compound & symmetry & functional & remark & highest-frequency Γ mode without LO–TO splitting [1/cm] & expt. \\
\hline
orthorhombic SbSeI & Pnma, orthorhombic & r2SCAN+rVV10 & without LO-TO splitting & 219 & SbSeI (Pnma): highest zone-centre phonon = 207 cm⁻¹ (film, Raman) \\